DFT results

crystal; space group; case; method; result; observed
BaAgAuSiTe3Se; P1, #1; -; evGW@r²SCAN; calculated lowest direct bandgap 1.270 eV; -
ε-molybdenum(VI) oxide; -; sheared by +3% between the [100] and [010] axes; HSE06 hybrid DFT; "calculated lowest direct bandgap 4.129 eV; median optical transition energy E_med 7.119 eV"; MoO3 (orthorhombic alpha-MoO3, Pnma): smallest direct gap 3.2 eV (nanostructure, diffuse reflectance spectroscopy)
W3S2Se2Te2; P3m1, #156; biaxially strained by -1% in the (0001) plane; HSE06+D3(BJ); "calculated lowest direct bandgap 0.782 eV; strain energy 3.525 meV/atom; average of the two in-plane principal stresses (tension taken as positive) -2.764 GPa"; -
Sr2SH2; P-3m1; +2.25% shear strain between [1-100] and [0001]; sX-LDA; "calculated lowest direct bandgap 3.480 eV; median optical transition energy E_med 7.221 eV"; -